DFT results

optB88-vdW predicts that CdO [F-43m] has a calculated band gap of 0.00 eV. Measurements on CdO (Fm-3m) find an optical gap of 2.3 eV (direct).
PBE predicts that C1 N1 Zr2 (11$\bar{2}$0) [R$\bar{3}$m] (4.9 Å thick) has a density of states within about 0.2 eV of the Fermi level of 0.406 states/eV per atom.
mBJ gives As3 Ga1 In3 P1 [Pmm2] a calculated widest gap near the Fermi level of 0.847 eV and a calculated gap between filled and empty levels of 0.847 eV.
PET-OMat-S (machine-learned potential) predicts that a two-dimensional crystal of Bi5 Sb1 Se7 Te2 has a formation energy of -0.31 eV per atom.
PBE predicts that beta-silicon nitride (0001) (7.3 Å thick) has an electron affinity of 4.03 eV. As measured, Si3N4 (amorphous) has an electron affinity of 2.1 eV.
PBE predicts that manganese arsenide (MnAs) [Pnma] has a magnetic moment of 0.81 μB per atom. When MnAs (hexagonal NiAs-type, P63/mmc) is measured, the saturation moment per atom is 1.7 μB (single crystal, 0 K, magnetization).
PBE predicts that a neutral Nb vacancy in BaSrNb2O6 [P4/mmm] (30-atom cell) has a density of states within about 0.4 eV of the Fermi level of 0.106 states/eV per atom.
PBE gives cubic aluminum antimonide (110) (11.0 Å thick) an ionization energy of 4.83 eV. Experiment gives it an ionisation energy of 5.22 eV (single crystal, (110) face, 2e+17 carriers per cm³, 300 K, p-type, photoemission threshold).
LDA predicts that a two-dimensional crystal of Ge1 Sb2 Se2 Te2 (remark: doubtful) has an electron affinity of 5.82 eV.
PET-OMAD-S (machine-learned potential) gives As2 Ga2 In1 Sb1 [P3m1] a formation energy of -0.19 eV per atom.
r2SCAN predicts that the (001) surface of thorium monoantimonide (ThSb) [Fm$\bar{3}$m] (12.6 Å thick) has a mean distance to the nearest neighbour of 3.154 Å, a distance between the film's outermost nuclei of 10.06 Å and a shortest distance between two atoms of 3.096 Å.
HSE06@PBE gives a two-dimensional crystal of Hf4 S5 Se3 [Cm] (thickness of 2 layers) a calculated smallest direct gap of 1.487 eV.
PBE predicts that the (010) surface of titanium monosilicide (TiSi) [Cmmm] (10.5 Å thick) has a work function of 3.64 eV.
PBE+D3(BJ) gives Al2 Ga1 In1 O6 [R3] (remark: doubtful: it includes the strain energy of another functional's geometry) a formation energy of -2.40 eV per atom.
PBEsol+D3 predicts that a two-dimensional crystal of Ge1 S1 Se1 [P3m1] (thickness of 3 layers) (remark: doubtful) has a work function of 5.55 eV.
PBE gives $\mathrm{Al_{Si}}$ (site 1 of 2) in Ge1 N8 Si3 Sn2 [C2] (1/6 substitution) a substitution energy of 0.96 eV.
PBEsol gives ZrTe [P-6m2] a lattice constant a of 3.738 Å and a lattice constant c of 3.856 Å. Measurements on ZrTe (P-6m2) find a = 3.764, c = 3.86 Å (295 K, powder X-ray diffraction).
PET-MAD-S 1.6 (machine-learned potential) gives Hf1 Si2 Zr1 (010) [P2$_{1}$/m] (3.8 Å thick) a surface energy of 1.96 J/m².
rev-vdW-DF2 gives alpha-titanium trichloride a density of states within about 0.2 eV of the Fermi level of 0.680 states/eV per atom, a spin polarisation near the Fermi level of 99.88 % and a largest spin moment on one atom of 0.834 μB.
WC gives Pb2 S2 Se1 Sn1 (11$\bar{2}$0) [P3m1] (8.5 Å thick) an electron affinity of 3.34 eV.
r2SCAN+D3(BJ) gives a two-dimensional crystal of cadmium chloride (CdCl$_{2}$) [R$\bar{3}$m] (1 layer thick) an electron affinity of 3.79 eV.
PBEsol gives $\mathrm{Ge_{Sn}}^{0}$ in Ge3 Si4 Sn1 [Cm] (supercell size: 32 atoms) a mean outward shift of the defect site's first shell of neighbours of -0.117 Å and a largest shift of a host atom of 0.143 Å.
PBE0@PBE predicts that a sheet of Hf2SSe3 [Pm] (2 layers) has a calculated smallest direct gap of 2.158 eV. Experimentally, bulk Hf2SSe3 (alloy, P-3m1) has a band gap of 1.35 eV (300 K, optical absorption edge).
HSE06 predicts that FeTeS [Pmn21] has a calculated widest gap near the Fermi level of 1.354 eV and a calculated gap between filled and empty levels of 1.354 eV.